According to DFT (r2SCAN), cubic TaIrCo4 in F-43m has a net magnetic moment μ of 1.25 μ_B/atom. According to hybrid DFT (HSE06), Al4N3Sb in Pmm2 (remark: without LO-TO splitting) has a highest optical phonon frequency at Γ of 693 cm-1. According to hybrid DFT (HSE06), tetragonal Sr2ZnSe2F2 in P-4m2 (keeping the Sr2ZnTe2F2 lattice) has a computed minimum vertical band gap of 2.375 eV. According to optB86b-vdW, orthorhombic Ta2AlCo5 in C222 (remark: doubtful: it includes the strain energy of another functional's geometry) has a ΔEf of -0.25 eV per atom. At the DFT (LDA) level, Au2In2Te3Se in P1 shows an average volume per atom of 27.2 A^3/atom. According to RPA@r2SCAN, trigonal ZrVNbN3 in P3m1 has a ΔEf of -1.27 eV per atom. At the hybrid DFT (HSE06) level, monoclinic Li4AgAu3Se4 in C2/m (remark: doubtful: it relaxed to a cell whose proportions differ from the given one's by over 8%) shows an incompressibility of 32 GPa. According to DFT (PBEsol), LiMgZrAu in F-43m has a CBM effective mass of 0.35 mₑ. At the LMBJ level, monoclinic Rb2KTlI4 in P2/m (uniaxially strained by +2.4% along [100]) shows a computed minimum vertical band gap of 4.636 eV. According to DFT (LDA), orthorhombic KRbAg2O4 in Amm2 has an average high-frequency dielectric constant of 4.039 and a polarization-averaged long-wavelength refractive index of 2.010. At the rVV10 level, orthorhombic SrPb2SiCl2 in Immm shows an average volume per atom of 31.3 A^3/atom. According to PET-OMAD-S (machine-learned potential), monoclinic Sr4YSc7O16 in Pm (at 2 GPa) has an average volume per atom of 12.4 A^3/atom. According to DFT (r2SCAN), SrLa2S2F4 in I4/mmm has an average volume per atom of 18.1 A^3/atom. According to PET-OMat-S (machine-learned potential), tetragonal ordered Cd0.8Hg0.2Se in I-4m2 has a VRH shear modulus G of 14.83 GPa, a Hill-averaged Young's modulus of 39.95 GPa, an elastic stiffness coefficient c11 of 68.19 GPa, an elastic stiffness coefficient c12 of 24.91 GPa, an elastic stiffness coefficient c13 of 37.87 GPa and an elastic stiffness coefficient c33 of 54.69 GPa. According to DFT (r2SCAN), orthorhombic TiNbCSi in Pmm2 has a density of states within about 0.2 eV of the Fermi energy of 0.557 states/eV per atom. According to vdW-DF2, rhombohedral Ca2HgZnSe4 in R3m has a ΔEf of -1.11 eV per atom. At the DFT (PBEsol) level, CaCrOSe in Pmn21 shows a density of states within about 0.4 eV of the Fermi energy of 0.600 states/eV per atom, a Γ-point frequency of the computational cell's topmost phonon branch of 555.9 cm-1 and a largest local magnetic moment (spin contribution) of 2.593 Bohr magnetons. At the hybrid DFT (HSE06) level, tetragonal Ba2SiO4 in I4/mmm shows a computed minimum vertical band gap of 4.733 eV. At the HISS level, Cd2Hg2ZnTe5 in R3m shows a computed Eg of 0.96 eV. At the HSEsol level, tetragonal ZnPdAu6 in I4/mmm (keeping the CdPdAu6 lattice) (remark: doubtful) shows a density of states within about 0.2 eV of the Fermi energy of 0.279 states/eV per atom. At the hybrid DFT (HSE06) level, Ti3ReCo2 in P4/mmm (remark: without LO-TO splitting) shows a highest optical phonon frequency at Γ of 345 cm-1. At the r2SCAN+D3(BJ) level, BiN2F5 in Immm (remark: doubtful) shows a cell length b of 7.406 Å and a cell length c of 8.903 Å. At the DFT (PBEsol) level, monoclinic SnSi4Ge2C in Pm shows a density of states within about 0.2 eV of the Fermi energy of 0.136 states/eV per atom. At the optB88-vdW level, monoclinic Sr2CN2ClBr in Cm shows an average volume per atom of 22.3 A^3/atom. According to vdW-DF-cx, Ta4GaSi in I422 (remark: doubtful: it includes the strain energy of another functional's geometry) has a ΔEf of -0.39 eV per atom. According to hybrid DFT (HSE06), tetragonal LiYS2 in I4_1/amd has a computed Eg of 2.94 eV. At the DFT (PBEsol) level, orthorhombic ordered InP0.25Sb0.75 in Amm2 shows a VRH shear modulus G of 21.72 GPa, a Hill-averaged Young's modulus of 56.41 GPa, a Poisson's ratio (Voigt–Reuss–Hill average) of 0.298, an empirically estimated Vickers hardness of 3.280 GPa, a polycrystalline longitudinal sound velocity of 3.700 km s⁻¹ and a polycrystalline transverse sound velocity of 1.984 km s⁻¹. At the DFT (PBEsol) level, hexagonal Pt in P6_3/mmc shows an average volume per atom of 15.1 A^3/atom. Experiment gives Pt (Fm-3m) a volume of 15.08 Å³/atom (diffraction). According to rVV10, monoclinic Sc3H2FBr3I3 in Cm has an average volume per atom of 22.5 A^3/atom. According to r2SCAN+D3(BJ)-ATM, AlB2-type ScB2 in P6/mmm has an average volume per atom of 10.0 A^3/atom. When ScB2 (P6/mmm) is measured, the volume is 10.08 Å³/atom (diffraction). At the HISS level, orthorhombic TaRh in Pmma shows a density of states within about 0.2 eV of the Fermi energy of 0.577 states/eV per atom and an avg. Fermi velocity vF of 5.550 10⁵ m/s. At the DFT (LDA) level, monoclinic MgZn3Se2STe in Pm shows a ΔEf of -0.77 eV per atom.